Calculated properties

[r2SCAN+rVV10] HfGeTe (P4/nmm): volume per atom = 21.1 Å3/atom [expt.: volume 21.22 Å³/atom (diffraction)]
[r2SCAN+rVV10] CsVCl₂F (Cmcm): volume per atom = 24.6 Å3/atom
[r2SCAN+U] KCrO(SO₄) (C2/c): volume per atom = 13.3 Å3/atom
[r2SCAN+rVV10] Cs₃Sn₂O₃Br (P-3m1): volume per atom = 28.6 Å3/atom
[r2SCAN+rVV10] Ag₃SbTe₃ (R-3): volume per atom = 27.2 Å3/atom
[r²SCAN] CoNi2B2 (C2/m): volume per atom = 8.4 Å3/atom
[r²SCAN] Ca3CoNi8 (R-3m): volume per atom = 14.3 Å3/atom
[HSEsol] ordered MgTe₀.₂₅Se₀.₇₅ (I-42m): volume per atom = 27.5 Å3/atom
[r²SCAN] LiSi₂BO₆ (I-4): volume per atom = 10.5 Å3/atom [expt.: LiSi2BO6 (P21): volume 11.12 Å³/atom (diffraction)]
[r²SCAN] K2NiMn2S4 (C222): volume per atom = 22.6 Å3/atom
[r2SCANh] Li5Ni3O8 (Cm): volume per atom = 7.8 Å3/atom
[GGA-PBE] Cs₂Ni₃S₄ (Fmmm): volume per atom = 25.8 Å3/atom